First-principles data

Task: estimate the GGA-PBEsol result for the (11-20) surface of BaCa2Sb2 (space group P-3m1) (5.1 Å film).
Answer: computed direct band gap 1.852 eV

Q: What does PBE0 give for a (110) slab of ScInN₂ (space group P4/mmm, no. 123) (t_film = 6.8 Å) (remark: doubtful: the step to a band edge, which was taken from another method's bands, may not hold here)?
A: The computed direct band gap is 2.139 eV.

Task: estimate the GGA-PBE result for a (11-20) slab of InBP₂ (space group P3m1, no. 156) (t_film = 7.3 Å).
Answer: computed direct band gap 1.004 eV

Q: What does GGA-PBE give for the (110) surface of zinc-blende CuCl (space group F-43m) (5.7 Å film)?
A: The computed direct band gap is 1.742 eV.
When bulk CuCl (zincblende, F-43m) is measured, the band gap is 3.4 eV.

Task: estimate the r²SCAN result for a (11-20) slab of In₂Ga₂As₃Sb (space group R3m, no. 160) (t_film = 10.6 Å).
Answer: computed direct band gap 0.976 eV

Q: What does PBE+rVV10L give for SiGe (space group Pmma, no. 51)?
A: The computed direct band gap is 0.514 eV.

Q: What does HSE06 give for a (010) slab of ZrTiO₄ (space group P2/c, no. 13) (t_film = 11.0 Å)?
A: The computed direct band gap is 4.372 eV.
As measured, bulk ZrTiO4 (alloy, Pbcn) has a band gap of 3.65 eV (diffuse reflectance at room temperature).

Task: estimate the HSE06@PBE result for a (10-10) slab of wurtzite GaP (t_film = 13.4 Å).
Answer: computed direct band gap 2.225 eV
As measured, GaP (P63mc) has a band gap of 2.19 eV (nanostructure, film, 10 K, photoluminescence excitation).

Q: What does HSE06@PBE give for a slab cut parallel to the (0001) plane of Ga₂O₃ (≈9 Å thick, Ga → Y substitution at the outermost Ga sites)?
A: The computed direct band gap is 2.978 eV.

Task: estimate the HSE06@PBE result for GaAl₂P₂As (space group Imm2, no. 44).
Answer: computed direct band gap 2.328 eV

Task: estimate the HSE03 result for a sheet of Hf2TiSnS8 (space group Pm) (1 layer).
Answer: computed direct band gap 1.564 eV

Task: estimate the HSE06@PBE result for a sheet of LiPO2H2 (space group C2/m) (2 layers).
Answer: computed direct band gap 6.794 eV

Q: What does HSE06 give for a (11-20) slab of SrCdSnH₂ (space group P3m1, no. 156) (t_film = 11.9 Å)?
A: The computed direct band gap is 1.058 eV.

Task: estimate the GGA-PBEsol result for a (11-20) slab of ScAlAs₂ (space group R-3m, no. 166) (t_film = 3.8 Å).
Answer: computed direct band gap 1.053 eV

Task: estimate the GGA-PBEsol result for a (11-20) slab of Al₂PAs (space group P3m1, no. 156) (t_film = 9.8 Å).
Answer: computed direct band gap 1.722 eV

Task: estimate the PBE0@PBE result for InS (space group P6₃/mmc, no. 194) (remark: doubtful: the k-mesh, or the interpolation on it, may be too coarse).
Answer: computed direct band gap 2.281 eV
In experiments on InS (β, orthorhombic), the smallest direct gap is 2.58 eV.

Q: What does HSE06@PBE give for a sheet of BN (space group P-6m2) (3 layers)?
A: The computed direct band gap is 5.927 eV.
In experiments on BN (hexagonal (h-BN), P63/mmc), the smallest direct gap is 6.4 eV (film, 300 K, photocurrent spectroscopy).

Task: estimate the HSE06@PBE result for a (0001) film of CO2 (about 8 Å thick, with S for the outermost O).
Answer: computed direct band gap 3.927 eV

Q: What does GGA-PBE give for a (001) slab of anatase HfO₂ (t_film = 5.3 Å)?
A: The computed direct band gap is 3.893 eV.
Experiment gives bulk HfO2 (monoclinic, P21/c) a smallest direct gap of 5.61 eV (powder, 300 K, diffuse reflectance).

Q: What does revPBE+D3(BJ) give for the (110) surface of rock-salt RbH (space group Fm-3m) (6.3 Å film)?
A: The computed direct band gap is 2.270 eV.
In experiments on bulk RbH (Fm-3m), the band gap is 4.91 eV (powder, optical transmission).

Task: estimate the HSE06@PBE result for a two-dimensional crystal of Hf₂ZrS₅Se (space group Cm, no. 8) (2L).
Answer: computed direct band gap 1.940 eV

Task: estimate the HSE06@PBE result for a (010) slab of Zn₃SSeTe (space group Cm, no. 8) (t_film = 6.1 Å).
Answer: computed direct band gap 2.916 eV

Task: estimate the LDA result for a two-dimensional crystal of WMoSe₄ (space group Pmma, no. 51) (3L).
Answer: computed direct band gap 1.185 eV
As measured, bulk WMoSe4 (alloy, P63/mmc) has a smallest direct gap of 1.56 eV (optical absorption at room temperature).

Task: estimate the GGA-PBEsol result for a (010) slab of SiO₂ (space group Cc, no. 9) (t_film = 8.7 Å).
Answer: computed direct band gap 1.725 eV
When bulk SiO2 (P42/mnm) is measured, the optical gap is 8.75 eV (single crystal, 290 K, optical absorption threshold).

Task: estimate the HSE06@PBE result for LaLuO3 (space group P21/m).
Answer: computed direct band gap 5.998 eV
Experiment gives LaLuO3 (Pnma) an optical gap of 5.6 eV (at an unstated temperature, on a single crystal).

Q: What does LDA give for AlB₂N₃ (space group Imm2, no. 44)?
A: The computed direct band gap is 3.151 eV.

Task: estimate the LDA+U result for a (001) slab of orthorhombic SrCuO₂ (t_film = 8.0 Å).
Answer: computed direct band gap 0.727 eV
Measurements on SrCuO2 (Cmcm) find an optical gap of 1.42 eV (roughly, for light polarised along the Cu–O chains, at 300 K, by optical absorption and photoreflectance, on a single crystal).

Task: estimate the GGA-PBE result for a slab cut parallel to the (10-10) plane of GaAs (≈10 Å thick, As → P substitution at the outermost As sites).
Answer: computed direct band gap 1.307 eV

Task: estimate the LDA result for beta-Si₃N₄ (space group P6₃/m, no. 176).
Answer: computed direct band gap 4.356 eV
In experiments on Si3N4 (γ, spinel, Fd-3m), the band gap is 5.05 eV.

Task: estimate the HSE06@PBE result for a two-dimensional crystal of Ga₂TeSe (space group P-3m1, no. 164) (2L).
Answer: computed direct band gap 1.735 eV
As measured, GaTe0.5Se0.5 (alloy, monoclinic, C2/m) has a band gap of 1.8 eV (nanostructure, photoluminescence).

Q: What does HSE06@PBE give for MoTe4Br (space group P-1)?
A: The computed direct band gap is 1.213 eV.

Q: What does HSEsol give for a (010) slab of Sb₂SeTe₂ (space group Cm, no. 8) (t_film = 8.4 Å)?
A: The computed direct band gap is 1.551 eV.
As measured, bulk Sb2SeTe2 (R-3m) has a band gap of 0.34 eV (296 K, optical transmission).